KBa₂BiO₅ (Immm), -1.5% (010) biaxial strain | HSE06 | volume: 18.3 Å3/atom
SrCaPb2Se4 (Imma) | MACE-MPA-0 (machine-learned potential) | volume: 29.8 Å3/atom
Sr2Se3 (P-1) | rMS-RPBEl | volume: 31.5 Å3/atom
SnC₆Si (Amm2) | r²SCAN | volume: 17.0 Å3/atom
Zr6FeCd5 (Immm), at 4 GPa | r²SCAN+SOC | volume: 19.9 Å3/atom
Nb₆Re (R3̄) | GFN1-xTB (tight binding) | volume: 18.2 Å3/atom
SrCuO₆I (P3̄1c) | MACE-MPA-0 (machine-learned potential) | volume: 14.2 Å3/atom
SrCoZn₃ (Pm3̄m), at 15 GPa | PBEsol | volume: 16.8 Å3/atom
Zr₆RuRh (I4/mmm), -2.4% (001) biaxial strain | r²SCAN+rVV10 | volume: 19.6 Å3/atom
Sc₂Au₂Zn₃ (C2/m), +2.4% (100) biaxial strain | PBEsol | volume: 17.5 Å3/atom
ZnLuAlSe₄ (I4̄), at 4 GPa | LDA | volume: 20.7 Å3/atom
VReSe3Te (Pm), -1% biaxial strain in the (001) plane | r²SCAN+D3(BJ) | volume: 21.3 Å3/atom
MoPb3S6Se2 (C2/m) | PBEsol | volume: 25.5 Å3/atom
LaAg₂Ga₂ (I4/mmm) | SG4 | volume: 20.4 Å3/atom
Cd₂Sn₃ZnO₆ (P4mm) | rVV10 | volume: 16.7 Å3/atom
CuBC₄N₄ (P4̄3m) | r²SCAN | volume: 15.6 Å3/atom
monoclinic Ba₂BiTaO₆, -1.5% (010) biaxial strain | r²SCAN | volume: 15.5 Å3/atom
RuAgCo (P3m1) | PBEsol | volume: 13.6 Å3/atom
Mg₂C₃ (C2/m) | r²SCAN | volume: 10.8 Å3/atom
Ti₄GaSn (P6̄m2), +0.5% (0001) biaxial strain | MS-PBEl | volume: 17.3 Å3/atom
Pt₃PdIn₂ (P4/mmm) | PET-MAD-S 1.6 (machine-learned potential) | volume: 16.7 Å3/atom
Ti₄FeNi₃ (P4/mmm) | r²SCAN | volume: 13.2 Å3/atom
Au₅Sn (P2/m) | SevenNet-l3i5 (machine-learned potential) (remark: doubtful: it relaxed to a cell whose proportions differ from the given one's by over 8%) | volume: 19.3 Å3/atom [expt.: Au5Sn (R32): volume 17.88 Å³/atom (diffraction)]
Co₂Pt₃Ni₃ (Pm) | EAM (force field) | volume: 12.2 Å3/atom